Calculated properties

We ran PET-MAD-S 1.6+D3(BJ) (machine-learned potential) on GaInY2N4 in Amm2 and found that its lowest zone-center optical phonon frequency (negative if imaginary) is 58.60 cm-1.
When PtRh2Mo3 in P4/mmm is calculated with SevenNet-0 (machine-learned potential), the lowest zone-center optical phonon frequency (negative if imaginary) is 63.08 cm-1.
We ran MACE-MPA-0 (machine-learned potential) on InGaPSb in I212121 (remark: without LO-TO splitting) and found that its highest Γ-point phonon frequency is 307 cm-1.
When SnZr8Ge3 in I4mm is calculated with r²SCAN, the electronic DOS in a window of about ±0.4 eV centered on the Fermi energy is 0.706 states/eV per atom, the Γ-point frequency of the computational cell's topmost phonon branch is 257.3 cm-1 and the excess enthalpy over a mechanical mixture of P4/nmm Zr2Ge and P4/nmm Zr2Sn is 18.00 meV atom⁻¹.
We ran LDA on Ti2AgGa in Fm-3m (on the lattice of Sc2AgGa) and found that its computed E_g is 0.00 eV.
We ran r²SCAN on SeO3 in R-3c and found that its density is 5.521 g/cm³, its mean NN distance is 1.813 angstrom, its lattice parameter a is 4.650 angstrom, its length of lattice vector c is 12.23 angstrom and its mean Se–neighbor distance (6 nearest neighbors) is 1.813 angstrom. Experiment gives SeO3 (tetragonal, P-421c) a density of 3.44 g/cm³ (298 K).
When PdV2SrS8 in P-3 is calculated with HSE06, the volume is 21.6 A^3/atom.
When K2CaMgF6 in Fm-3m (on the lattice of Rb2CaMgF6) is calculated with MVS, the computed E_g is 8.01 eV.
We ran HSE06 on InBiO3 in Pna21 and found that its computed E_g is 4.23 eV.
We ran SevenNet-0 (machine-learned potential) on LaSb2O4I in P4/mmm and found that its B_0 is 51 GPa.
We ran rVV10 on AsS in C2/m and found that its volume is 24.3 A^3/atom. Experiment gives AsS (P21/c) a volume of 24.99 Å³/atom (293 K, diffraction).
When Cr2FeS4 in C2/m (under 12 GPa pressure) is calculated with r²SCAN+rVV10, the volume is 12.4 A^3/atom. In the lab, Cr2FeS4 (Fd-3m) at ambient pressure shows a volume of 17.83 Å³/atom (diffraction).
When PdGeF6 in R-3m is calculated with PBEsol+DMFT, the computed E_g is 1.64 eV.
When Al2RhRu2Ti in Cmmm is calculated with PBEsol, the B_0 is 222 GPa.
When Zn4SeS3 in P-43m is calculated with PET-MAD-S 1.6 (machine-learned potential), the excess enthalpy over a mechanical mixture of F-43m ZnS and F-43m ZnSe is 8.506 meV atom⁻¹.
We ran PBEsol on CsTaOBr2Cl2 in C2 and found that its B_0 is 14 GPa.